Compound	Space group	Case	experimental value	Functional	Remark	Result
monoclinic Cs6Au2IBr3	No. 5	-	-	hybrid DFT (HSE06)	-	calculated band gap 3.78 eV
chalcostibite CuSbS2	Pnma	+3.6% uniaxial strain along [100]	-	DFT (PBEsol)	-	energy relative to the unstrained cell 7.518 meV/atom; uniaxial stress, positive in tension 3.305 GPa
BaLaCoO4	I4mm	-	-	DFT (r2SCAN)	-	energy of formation -2.61 eV per atom
MoPtAl2	P4/mmm	-1% biaxial strain in the (001) plane	-	PET-MAD-S 1.6 (machine-learned potential)	-	energy relative to the unstrained cell 2.618 meV/atom; mean in-plane stress, positive in tension -3.052 GPa
orthorhombic Ag2SnSTe2	No. 36	-	-	SCAN+rVV10	doubtful: it includes the strain energy of another functional's geometry	energy of formation -0.13 eV per atom
orthorhombic LuTaN2O	No. 26	-	-	DFT (PBEsol)	-	energy of formation -1.97 eV per atom
triclinic TlIn3H4Se4	No. 1	-	-	r²SCAN+D3(BJ)	-	mean electron mass 0.27 electron masses
ZrWS2Te2	P3m1	on the lattice of TiWS2Te2	-	r²SCAN+rVV10	-	density of states within about 0.2 eV of the Fermi level 0.443 states/eV per atom
orthorhombic FePtNi2B2	No. 42	-	-	DFT (PBEsol)	-	volume 9.5 Å³ per atom
orthorhombic scandium disilicide (ScSi2)	No. 63	-	-	HSEsol	-	density of states within about 0.2 eV of the Fermi level 0.294 states/eV per atom
rock-salt CaSe	Fm-3m	-	band gap 3.85 eV	DFT (LDA)	-	calculated band gap 1.91 eV
rhombohedral SrBi2Ga2O7	No. 155	-	-	MACE-MPA-0 (machine-learned potential)	-	energy of formation -1.91 eV per atom
tetragonal VAu3	No. 123	-	-	PET-MAD-S 1.6 (machine-learned potential)	not the ground state	bulk modulus 135 GPa
hexagonal V4SnC2Se	No. 187	-	-	DFT (PBEsol)	-	energy of formation -0.55 eV per atom
cubic MgIr2In	No. 225	-	-	DFT (LDA)	-	bulk modulus 199 GPa
tetragonal Mg6CuGa	No. 139	-	-	SevenNet-0 (machine-learned potential)	-	shear modulus (Hill average) 11.16 GPa; Young's modulus (Hill average) 31.01 GPa; elastic constant C11 66.41 GPa; elastic constant C12 29.64 GPa; elastic constant C13 43.42 GPa; elastic constant C33 52.89 GPa
monoclinic Pb2Zn2STe3	No. 6	-	-	DFT (PBEsol)	-	lowest optical phonon at the zone centre (negative if imaginary) 29.09 cm⁻¹
monoclinic lead metaantimonate (PbSb2O6)	No. 12	-	-	PBEsol+U	-	mean electron mass 0.51 electron masses
tetragonal HfTeH2	No. 107	-	-	DFT (r2SCAN)	doubtful: two programs disagree under PBEsol	calculated smallest direct gap 2.315 eV
rhombohedral zinc carbodiimide (ZnCN2)	No. 166	-	-	PET-MAD-S 1.6 (machine-learned potential)	-	energy of formation -0.17 eV per atom
K2YO6Br	Fm-3m	on the lattice of K2YO6I	-	DFT (PBEsol)	-	calculated band gap 0.22 eV
L12 AlCu3	-	under an applied pressure of 3 GPa	-	DFT (LDA)	-	volume 11.4 Å³ per atom
Ce3CrN	Pm-3m	-	-	DFT (PBEsol)	-	lowest optical phonon at the zone centre (negative if imaginary) 55.39 cm⁻¹
Pd3Ir3GeSi2	P-6	on the lattice of Pd3Ni3GeSi2	-	LAK	-	density of states within about 0.2 eV of the Fermi level 0.578 states/eV per atom